DFT results

CaAs2O6 [P63/mcm] | DFT (r2SCAN) | atomic volume: 11.5 Å³/atom
TlIn3P4 [P-43m] | r2SCAN+rVV10 | ρ: 5.39 g/cc | energy above the convex hull of competing phases: 54 meV/atom | atomisation energy per atom: 3.28 eV atom⁻¹
chalcopyrite GaAlAs2 [I-42d] | hybrid DFT (HSE06) | computed lowest direct bandgap: 2.07 eV
Ac2Te3S2 [C2] | DFT (r2SCAN) | heat of formation: -1.60 eV atom⁻¹
Gd2SbO2 [Cmce], temperature: 300 | Boltzmann equation in the hybrid HSE06 (remark: without scattering by spins) | average κL at 300 K (HSE06, BTE): 4.07 W/(m·K) | lowest principal lattice thermal conductivity κ_lat at T = 300 K with the HSE06 hybrid functional: 2.02 W/(m·K) | lattice thermal conductivity anisotropy κ_max/κ_min at 300 K (HSE06): 2.6
BiSbAsTe3SI [R3m] | rev-vdW-DF2 | ρ: 6.32 g/cc | energy above the convex hull of competing phases: 26 meV/atom
Pb3Cu2O4 [P4/mnc], temperature: 300 | Boltzmann equation in r2SCAN+U | r2SCAN+U direction-averaged lattice thermal conductivity κL at 300 K: 1.73 W/(m·K) | r2SCAN+U BTE phonon thermal conductivity κph in the direction of poorest heat conduction at 300 K: 1.42 W/(m·K) | r2SCAN+U Boltzmann-transport phonon thermal conductivity anisotropy factor (highest/lowest direction) at T = 300 K: 1.65 | mean phonon Γ/ω at 300 K (r2SCAN+U BTE): 3.57 % | relative contribution of phonon coherences to the lattice thermal conductivity at 300 K (BTE, r2SCAN+U): 12.14 %
La2HPO2 [Cmcm] | Meep, on r2SCAN+D4 with the gap of HSE06 | ER of the wire-grid polarizer (WGP) at 193 nm: 37.2 dB | wire grid polarizer transmission (193 nm): 23 %
Se2S [P21/c] | DFT (r2SCAN) | ρ: 3.55 g/cc | atomisation energy per atom: 2.64 eV atom⁻¹
FeCo3Ni2 [P-62m] | DFT (r2SCAN) | maximum local magnetic moment: 2.93 Bohr magnetons | saturation magnetization: 1.69 T | spin polarization ratio at the Fermi energy (absolute value): 66 % | ferromagnetic stabilization energy relative to the lowest competing magnetic order: 118 meV per magnetic atom
Pu2C3-type Th2C3 | DFT (r2SCAN) | atomic volume: 15.7 Å³/atom
ZnSe [P42/mnm] | DFT (r2SCAN) | bulk elastic modulus: 58 GPa [experiment: ZnSe (cubic, F-43m): bulk modulus 59.5 GPa (single crystal, 298 K, from single-crystal elastic constants at constant E)]
Mg4Cu4Sn3Ge [P-43m] | DFT (r2SCAN) | ρ: 5.68 g/cc | energy above the convex hull of competing phases: 26 meV/atom | atomisation energy per atom: 3.18 eV atom⁻¹ | electronic density of states at the Fermi level N(EF): 0.34 per eV per atom
TaNbS4 [R3m] | DFT (r2SCAN) | transparency bandwidth above the lowest plasmon energy: 0.67 eV | width of the hyperbolic energy window: 0.56 eV | CIE 1976 a,b chroma: 11 | CIELAB lightness: 57 | color coordinate a*: 2 | color coordinate b*: -10
tetragonal Mo5Si3 [I4/mcm] | DFT-PBEsol | atomic volume: 14.2 Å³/atom [experiment: volume 14.17 Å³/atom (diffraction)]
TiO2(10-12) [P-31m] | DFT (r2SCAN) | surface energy per unit area: 0.75 J m-2 [experiment: TiO2 (rutile, P42/mnm): mean surface energy 2.2 J/m² (calorimetry)]